Computed values

Al2 Ga3 In1 N6 (space group P3m1, trigonal), -1% biaxial strain in the (11-20) plane | DFT-PBEsol | volume 11.6 Å³ per atom
cubic perovskite BaSnO3 | PET-OMat-S (machine-learned potential) | volume 14.7 Å³ per atom [expt.: volume 13.87 Å³/atom (diffraction)]
ordered Ge1.5Si1.5N4 (space group Pm, monoclinic), +2% biaxial strain in the (010) plane | DFT-PBEsol | volume 11.7 Å³ per atom
ordered WSe1.75S0.25 (space group Cm, monoclinic), -2% biaxial strain in the (001) plane | PET-OMAD-S+D3(BJ) (machine-learned potential) | volume 18.0 Å³ per atom
Al1 In1 Pt3 Zn3 (space group Amm2, orthorhombic) | MACE-MPA-0 (machine-learned potential) | volume 15.7 Å³ per atom
Lu4 O12 Ti3 (space group R-3, rhombohedral) | DFT-r2SCAN | volume 11.1 Å³ per atom
Ag2 Sn3 (space group P-3m1, trigonal), -2% uniaxial strain along [11-20] | PET-OMat-S (machine-learned potential) (remark: doubtful: it relaxed to a cell whose proportions differ from the given one's by over 8%) | volume 25.1 Å³ per atom
Co7 Fe8 Ni1 (space group P4/mmm, tetragonal), -2% biaxial strain in the (001) plane | PET-OMat-S (machine-learned potential) | volume 11.4 Å³ per atom